Calculated properties

Within r2SCAN meta-GGA, rhombohedral Ti3Co4Zn (space group R-3m) is found to have a net magnetic moment of 0.25 μB per atom. Gd2Ti2O7 (space group Cmc21) was studied in r2SCAN meta-GGA, where its mean electron effective mass equals 3.40 electron masses. trigonal ordered Rb1.5K0.5OsO4 (space group P-3m1) was studied in r2SCAN meta-GGA, where its net magnetic moment equals 0.00 μB per atom. orthorhombic Ta3Nb4Pd (space group Pmmm) was studied in r2SCAN meta-GGA, where its width of hyperbolic range equals 0.00 eV and its mean interband ε2 from 800 to 2500 nm equals 65. Within r2SCAN meta-GGA, hexagonal Mg3In (space group P63/mmc) is found to have a states at the Fermi level per eV per atom of its element (In 5s) of 0.088 and a states at the Fermi level per eV per atom of its element (In 5p) of 0.62. C6H18I2N2 (space group P21/c) was studied in r²SCAN+SOC, where its valence spin splitting equals 0.00 meV, its valence spin splitting coefficient α equals 0.00 eV Å, its conduction spin splitting equals 0.00 meV and its conduction spin splitting coefficient α equals 0.00 eV Å. Within r2SCAN meta-GGA, the 121Sb Mössbauer spectrum of Ti4Sb3 (space group I-43d) is found to have an isomer shift against InSb (Sb) of 1.82 mm/s, a quadrupole coupling (Sb) of -0.85 mm/s, a field gradient Vzz (Sb) of 1.95 ×10²¹ V/m² and a field gradient's asymmetry (Sb) of 0.00. Within r2SCAN meta-GGA, Lu2O3 (space group Ia-3) is found to have an electrons per atom (filled shells, Lu 5d) of 1.2, a band centre from the valence band top (filled shells, Lu 5d) of -2.62 eV, an electrons per atom (filled shells, Lu 4f) of 14, a band centre from the valence band top (filled shells, Lu 4f) of -1.64 eV, an electrons per atom (filled shells, O 2p) of 4.9 and a band centre from the valence band top (filled shells, O 2p) of -2.09 eV. HfFe4Zn (space group F-43m) was studied in r2SCAN meta-GGA, where its nearest neighbours (Fe–Fe) equals 2.42 Å, its nearest neighbours (Fe–Zn) equals 2.85 Å and its nearest neighbours (Hf–Fe) equals 2.85 Å. monoclinic BaCuCrSe3 (space group P21/m) was studied in r2SCAN meta-GGA, where its hole mass (along b) equals 0.34 m_e, its hole mass (at 6° from the normal to the bc plane) equals 4.1 m_e and its hole mass (at 6° from c) equals 33 m_e. Within r2SCAN meta-GGA, Sr2HgNpO6 (space group C2/m) is found to have an electron mass (along b) of 1.3 m_e, an electron mass (at 2° from c) of 1.3 m_e and an electron mass (at 2° from the normal to the bc plane) of 6.0 m_e. orthorhombic MgPdTe (space group Pnma) was studied in r2SCAN meta-GGA, where its calculated band gap equals 0.00 eV. Within HSE06 hybrid DFT, monoclinic C12H12O6P2 (space group P21/c) is found to have a calculated band gap of 3.83 eV. tetragonal LaAgOSe (space group P4/nmm) was studied in r2SCAN meta-GGA, where its gap slope with pressure equals 32.1 meV/GPa, its calculated gap slope with log volume equals -2.30 eV, its calculated least direct gap slope with log volume equals -2.30 eV and its hydrostatic bulk modulus equals 71.5 GPa. cubic ScNi (space group Pm-3m) was studied in r2SCAN meta-GGA, where its formation energy equals -0.47 eV per atom. As measured, it has a formation enthalpy of -89.3 kJ/mol, or -0.463 eV per atom (give or take 0.024, by direct synthesis calorimetry). LaMgAuSn (space group F-43m) was studied in r2SCAN meta-GGA, where its mean Bader basin volume (La) equals 22.2 Å³, its mean Bader basin volume (Mg) equals 8.0 Å³, its mean Bader basin volume (Au) equals 32.6 Å³ and its mean Bader basin volume (Sn) equals 37.3 Å³.